First-principles data

rhombohedral molybdenum(IV) sulfide, at 2 gigapascals by PET-MAD-S 1.6+D3(BJ) (machine-learned potential) (remark: without LO-TO splitting) → maximum zone-center phonon frequency (no LO-TO splitting) 442 cm^-1 [lab value: MoS2 (P63/mmc) at ambient pressure: highest zone-centre phonon = 470 cm⁻¹ (300 K, infrared reflectivity)]
half-Heusler lanthanum platinum bismuthide by GGA-PBEsol → polycrystalline longitudinal sound velocity 3.517 km s⁻¹, polycrystalline transverse sound velocity 1.817 km s⁻¹, Debye temperature from elastic wave velocities 202.0 K
germanium(II) oxide (Imm2), at 1 gigapascals by rVV10 → volume 18.3 Å³ per atom
intermetallic ZrCo4Cu (F-43m) by GGA-PBEsol → formation energy -0.16 eV atom⁻¹